First-principles data

According to DFT-LDA, KAsSe2 (Cc) has a ΔEf of -0.58 eV per atom. Experiment gives PdSe (P42/mbc) a volume of 19.50 Å³/atom (153 K, diffraction). At the r2SCAN+D4 level, PdSe (P42/mbc) shows a volume of 19.9 Å³/atom. Experiment gives Nb3LiO8 (P21/c) a band gap of 3.76 eV (powder, diffuse reflectance). According to revPBE+D3, Nb3LiO8 (P21/c) has a computed minimum direct band gap of 3.26 eV. At the r2SCAN+rVV10 level, monoclinic MnCuO2 (remark: in its own antiferromagnetic order) shows a magnetic moment per atom of 0.00 μ_B/atom. In experiments on MgO (Fm-3m), the band gap is 7.8 eV (magnesia). At the QSGW with the vertex level, MgO (Fm-3m) (structure relaxed at the r²SCAN level) shows a computed Eg of 8.73 eV. In the lab, GaP (F-43m) shows a formation enthalpy of -100 kJ/mol (298 K, thermochemical tables). According to rVV10, zinc blende GaP (F-43m) has a ΔEf of -0.42 eV per atom. At the G₀W₀@r2SCAN level, Pb2NbO2(SeO3)2Cl (P21) (on the r2SCAN structure) shows a computed minimum direct band gap of 4.47 eV. Experimentally, BeAlSiO5H (P21/c) has a bulk modulus of 159 GPa (euclase, single crystal, isothermal, pressure derivative assumed 4, static compression). According to r2SCANh, BeAlSiO5H (P21/c) has a K0 of 161 GPa. Experiment gives WMgO4 (P2/c) a refractive index of 2.0478 (at 633 nm, middle principal value, prism coupler). According to r2SCAN with independent particles and HSE06's gap, at 589 nm, wolframite-type WMgO4 (P2/c) (structure relaxed at the r²SCAN level) has a refractive index of 2.15 and an optical birefringence of 0.110. According to vdW-DF-cx, Heusler Rh2MnGe (Fm-3m) has a ΔEf of -0.44 eV per atom. In experiments on Ti2LiO4 (Fd-3m), the Debye temperature is 685 K (spinel, 10 K, calorimetric, specific heat T^3 term). According to r2SCAN+rVV10, spinel Ti2LiO4 has a longitudinal sound speed cl of 7.98 km/s, a shear wave velocity of 4.42 km/s and a characteristic Debye temperature Θ of 668 K. Measurements on AsSeI (P21/c) find a volume of 30.09 Å³/atom (diffraction). At the GGA-PBEsol level, AsSeI (P21/c) shows a volume of 29.9 Å³/atom. In the lab, SrO2 (I4/mmm) shows a volume of 13.76 Å³/atom (diffraction). At the MS2 level, SrO2 (I4/mmm) shows a volume of 14.0 Å³/atom. In experiments on MoSi2 (I4/mmm), the formation enthalpy is -132 kJ/mol (298 K, Knudsen effusion). At the revPBE level, C11b MoSi2 shows a ΔEf of -0.47 eV per atom. In the lab, CaS (Fm-3m) shows a zone-centre LO phonon of 342 cm⁻¹. At the revPBE+D3 level, rock salt CaS shows a highest Γ-point phonon frequency including LO-TO splitting of 357 cm^-1 and a zone-centre longitudinal optic mode frequency of 357 cm^-1. When MoCaO4 (I41/a) is measured, the band gap is 3.79 eV (tetragonal scheelite, powder, UV-vis diffuse reflectance). According to G₀W₀@r2SCAN, scheelite-type MoCaO4 (structure relaxed at the r²SCAN level) has a computed Eg of 5.71 eV. In the lab, NiPS3 (C2/m) shows a band gap of 1.6 eV. According to r2SCAN+D3, NiPS3 (C2/m) has a computed Eg of 1.54 eV. At the HSEsol level, Zn2MoO7Se (P21) shows a lattice parameter a of 5.108 Å, a b-axis length of 8.306 Å, a lattice constant c of 7.189 Å and a β of 99.28 deg. When RuS2 (Pa-3) is measured, the formation enthalpy is -49.2 kcal/mol (298 K). At the r²SCAN level, laurite (RuS2) shows a ΔEf of -0.70 eV per atom. Measurements on Sn2ZnNa2S6 (Fdd2) find a volume of 25.28 Å³/atom (293 K, diffraction). According to DFT-LDA, Sn2ZnNa2S6 (Fdd2) has a volume of 23.8 Å³/atom. In experiments on NiS (P63/mmc), the band gap is 0.15 eV (hexagonal NiAs-type, low-temperature phase, single crystal, optical reflectivity). According to HSEsol, alpha-NiS (P63/mmc) has a computed Eg of 1.92 eV. In the lab, NdTe2 (P4/nmm) shows a band gap of 0.48 eV. At the rVV10 level, NdTe2 (P4/nmm) (remark: 4f levels left out) shows a computed Eg of 0.00 eV. According to rev-vdW-DF2, perovskite RhLaO3 has a ΔEf of -2.31 eV per atom. Experiment gives AlCr2C (P63/mmc) a longitudinal speed of sound of 7550 m/s (211 MAX phase), a transverse speed of sound of 4770 m/s, or 4.77 km/s (211 MAX phase) and a Debye temperature of 673 K (211 MAX phase, calorimetric). According to AM05, AlCr2C MAX phase has a longitudinal sound speed cl of 8.54 km/s, a shear wave velocity of 5.18 km/s and a characteristic Debye temperature Θ of 772 K. In the lab, In2Na2GeS6 (Cc) shows a volume of 25.07 Å³/atom (293 K, diffraction). At the GGA-PBEsol level, In2Na2GeS6 (Cc) shows a volume of 25.3 Å³/atom. At the HSEsol level, KV2O13I3 (Ima2) shows a computed minimum direct band gap of 2.74 eV. When CuSO4·5H2O (P-1) is measured, the formation enthalpy is -2279.7 kJ/mol for CuSO4(H2O)5 (chalcanthite, 298 K). At the RPBE level, chalcanthite (CuSO4·5H2O) (remark: it relaxed far from the starting structure) shows a ΔEf of -0.92 eV per atom. At the PBE+D3 level, Sn2Ga2S5 (Pna21) shows a ΔEf of -0.64 eV per atom. Experiment gives Pt2Ho (Fd-3m) a = 7.591 Å (powder X-ray diffraction). At the AM05 level, C15 Pt2Ho shows a lattice parameter a of 7.555 Å. Experiment gives ZnCr2O4 (Fd-3m) a volume of 10.32 Å³/atom (298 K, diffraction). At the AM05 level, ZnCr2O4 (Fd-3m) shows a volume of 10.1 Å³/atom. At the OFR2 level, AlNb2C MAX phase (P63/mmc) shows an elastic stiffness coefficient c33 of 309 GPa, an elastic stiffness coefficient c44 of 146 GPa and an elastic stiffness coefficient c66 of 109 GPa. Experiment gives LiH (Fm-3m) a formation enthalpy of -90.64 kJ/mol, or -0.4697 eV/atom (298 K, 7Li isotope). At the optB86b-vdW level, LiH (Fm-3m) shows a ΔEf of -0.47 eV per atom.